Tl2GeF6 (P-3m1, #164), (11-20)-oriented surface, film 5.8 angstroms in thickness
functional: HSE06 hybrid DFT
calculated band gap: 5.89 eV

ordered In0.25Al0.75P0.75Sb0.25 (R3m, #160), (11-20)-oriented surface, film 10.1 angstroms in thickness
functional: HSEsol
calculated band gap: 1.07 eV

NbTi2SiC4 (P3m1), (11-20) surface, 4.9 Å film
functional: HSE06 hybrid DFT
calculated band gap: 0.00 eV

Ba2ThS6 (P42/nmc), (100) surface, 5.5 Å film
functional: HSE06 hybrid DFT
calculated band gap: 2.94 eV
measured: bulk Ba2ThS6 (P42/nmc): band gap = 2.46 eV (optical measurement)

ordered In4.5Ga0.5Pb (Pmmm, #47)
functional: mBEEF
calculated band gap: 0.00 eV

lanthanum yttrium scandium oxide LaYSc2O8 (Cm, #8)
functional: rSCAN
calculated band gap: 3.84 eV

4Hb-TaS2 (P63/mmc, #194), ultrathin sheet, 2L
functional: HSE06+D3(BJ)
calculated band gap: 0.00 eV

ordered Sb2S1.5Te1.5 (P2/m, #10), ultrathin sheet, 3L
functional: rVV10
remark: doubtful: the gap is so narrow that the bands may be crossed or inverted
calculated band gap: 0.05 eV